First-principles data

| Compound | Space group | Case | Functional | Remark | Result | observed |
|---|---|---|---|---|---|---|
| L12 PtNi3 | Pm-3m | +2% biaxial strain in the (111) plane | r²SCAN | - | electronic density of states near the Fermi level (within about 0.2 eV) 1.162 states/eV per atom; average Fermi velocity 3.005 10⁵ m/s; spin polarization ratio near the Fermi energy -74.26 %; highest spin magnetic moment among all atomic sites 0.931 μB | - |
| tetragonal ZnSc2GeO6 | No. 123 | cell parameters taken from ZnIn2GeO6 | LAK | - | electronic density of states near the Fermi level (within about 0.2 eV) 0.149 states/eV per atom | - |
| tetragonal Ti2Fe3Al | No. 123 | cell parameters taken from V2Fe3Al | r²SCAN | doubtful: the average over energy may be far from the value at the Fermi level itself, and can even change the other way | electronic density of states near the Fermi level (within about 0.2 eV) 0.809 states/eV per atom | - |
| tetragonal LiNbPt2 | No. 123 | - | r²SCAN | - | electronic density of states near the Fermi level (within about 0.2 eV) 0.578 states/eV per atom | - |
| orthorhombic Ti3CrCN | No. 38 | - | GGA-PBEsol | - | electronic density of states near the Fermi level (within about 0.2 eV) 0.542 states/eV per atom; spin polarization ratio near the Fermi energy -7.74 %; highest spin magnetic moment among all atomic sites 0.402 μB | - |
| hexagonal VSe | No. 194 | +2.4% strain applied along the [1-100] axis | LDA (VWN) | not the ground state | electronic density of states near the Fermi level (within about 0.2 eV) 1.166 states/eV per atom; average Fermi velocity 2.091 10⁵ m/s; spin polarization ratio near the Fermi energy 62.75 %; highest spin magnetic moment among all atomic sites 2.152 μB | - |
| cubic RhNi7 | No. 225 | - | HSE | - | electronic density of states near the Fermi level (within about 0.2 eV) 0.382 states/eV per atom; spin polarization ratio near the Fermi energy -43.81 %; highest spin magnetic moment among all atomic sites 1.140 μB | - |
| monoclinic SnReS4 | No. 12 | at p = 6 GPa | r²SCAN-L | - | electronic density of states near the Fermi level (within about 0.2 eV) 0.577 states/eV per atom; highest spin magnetic moment among all atomic sites 0.000 μB | - |
| Fe3Co | Immm | - | r²SCAN | - | electronic density of states near the Fermi level (within about 0.2 eV) 0.368 states/eV per atom; average Fermi velocity 5.269 10⁵ m/s; spin polarization ratio near the Fermi energy -32.61 %; highest spin magnetic moment among all atomic sites 2.841 μB | - |
| trigonal Fe2Co3 | No. 156 | -1% strain applied along the [0001] axis | GGA-PBEsol | doubtful | electronic density of states near the Fermi level (within about 0.2 eV) 1.250 states/eV per atom; spin polarization ratio near the Fermi energy -40.66 % | - |
| orthorhombic Ni2In | No. 63 | +3% strain along [100], no Poisson relaxation | MS2 | - | electronic density of states near the Fermi level (within about 0.2 eV) 0.786 states/eV per atom | - |
| SbBTe | R-3m | - | mBEEF | - | electronic density of states near the Fermi level (within about 0.2 eV) 0.389 states/eV per atom | - |
| PtCu3 | Pm-3m | -1.5% uniaxial strain along [110] | r²SCAN-L | - | electronic density of states near the Fermi level (within about 0.2 eV) 0.425 states/eV per atom | - |
| LaNiSb | P63/mmc | - | HSE | - | electronic density of states near the Fermi level (within about 0.2 eV) 0.216 states/eV per atom | - |
| orthorhombic Ti3Pd2PtGe2Si | No. 38 | +3% strain applied along the [001] axis | r²SCAN | - | electronic density of states near the Fermi level (within about 0.2 eV) 0.439 states/eV per atom; elastic strain energy 7.255 meV atom⁻¹; axial stress under uniaxial loading (tensile positive) 5.067 GPa | - |
| HfV2NiSi2 | R-3m | on the lattice of TiV2NiSi2 | TM | - | electronic density of states near the Fermi level (within about 0.2 eV) 0.950 states/eV per atom | - |
| hexagonal Al4InGaN2 | No. 187 | - | r²SCAN | - | electronic density of states near the Fermi level (within about 0.2 eV) 0.169 states/eV per atom | - |
| monoclinic CuZr | No. 8 | - | WC | - | electronic density of states near the Fermi level (within about 0.2 eV) 0.990 states/eV per atom | - |
| tetragonal ScHfAs | No. 129 | - | HSEsol | - | electronic density of states near the Fermi level (within about 0.2 eV) 0.568 states/eV per atom | - |
| Ir5Al | P4/mmm | on the lattice of Au5Al | MS-B86bl | - | electronic density of states near the Fermi level (within about 0.2 eV) 1.300 states/eV per atom | - |
| trigonal WTiS2Se2 | No. 156 | - | LDA | - | electronic density of states near the Fermi level (within about 0.2 eV) 0.269 states/eV per atom | - |
| alpha-WC | - | biaxially strained by +1.5% in the (11-20) plane | r²SCAN | - | electronic density of states near the Fermi level (within about 0.2 eV) 0.124 states/eV per atom; elastic strain energy 13.13 meV atom⁻¹; average in-plane normal stress (+ tensile, − compressive) 13.32 GPa | - |
| tetragonal BaAu2AlSn | No. 129 | - | GGA-PBEsol | - | electronic density of states near the Fermi level (within about 0.2 eV) 0.565 states/eV per atom | - |
| orthorhombic Zr2In | No. 63 | cell parameters taken from Ti2In | r²SCAN | - | electronic density of states near the Fermi level (within about 0.2 eV) 0.706 states/eV per atom | - |
| orthorhombic ordered TiI2.5Br0.5 | No. 38 | biaxially strained by +3% in the (001) plane | LDA | - | electronic density of states near the Fermi level (within about 0.2 eV) 1.150 states/eV per atom; elastic strain energy 10.46 meV atom⁻¹; average in-plane normal stress (+ tensile, − compressive) 1.515 GPa | - |
| hexagonal CaIrO3 | No. 182 | at p = 2 GPa | r²SCAN+SOC | - | electronic density of states near the Fermi level (within about 0.2 eV) 0.344 states/eV per atom | - |
| beta-Hf | - | - | GGA-PBEsol | - | electronic density of states near the Fermi level (within about 0.2 eV) 1.793 states/eV per atom; average Fermi velocity 4.117 10⁵ m/s | - |
| tetragonal LaAg2Ga2 | No. 139 | cell parameters taken from LaAg2Si2 | LAK | - | electronic density of states near the Fermi level (within about 0.2 eV) 0.534 states/eV per atom | - |
| UGa2 | P6/mmm | - | LDA | doubtful: the cell's symmetry or starting geometry may have kept it from a lower structure | electronic density of states near the Fermi level (within about 0.2 eV) 1.626 states/eV per atom; average Fermi velocity 2.135 10⁵ m/s; spin polarization ratio near the Fermi energy 10.04 %; highest spin magnetic moment among all atomic sites 1.367 μB | ordered moment = 3 μB (for U, give or take 0.2, by neutron diffraction, on a powder) |
| Pt2AgNiSi4 | Pm | +3% biaxial strain in the (001) plane | r²SCAN | - | electronic density of states near the Fermi level (within about 0.2 eV) 0.304 states/eV per atom; elastic strain energy 14.79 meV atom⁻¹; average in-plane normal stress (+ tensile, − compressive) 5.045 GPa | - |
| L12 TiIr3 | Pm-3m | at 8 GPa | r²SCAN | - | electronic density of states near the Fermi level (within about 0.2 eV) 0.631 states/eV per atom; average Fermi velocity 5.050 10⁵ m/s | - |
| tetragonal Ti3RuZn2 | No. 123 | - | r²SCAN | - | electronic density of states near the Fermi level (within about 0.2 eV) 0.403 states/eV per atom | - |